Simulation summary

- CdAlSbSe (R3m, No. 160), -3.6% biaxial strain in the (0001) plane: DFT (PBEsol) V/N 27.2 Å³ per atom
- α-molybdenum trioxide: DFT-LDA V/N 11.9 Å³ per atom; vs expt.: volume 12.69 Å³/atom (diffraction)
- CsInBr2 (R-3m, No. 166), +0.75% biaxial strain in the (0001) plane: LAK V/N 43.9 Å³ per atom
- SrIrNiP2 (I-4m2, No. 119): DFT (PBEsol) V/N 17.3 Å³ per atom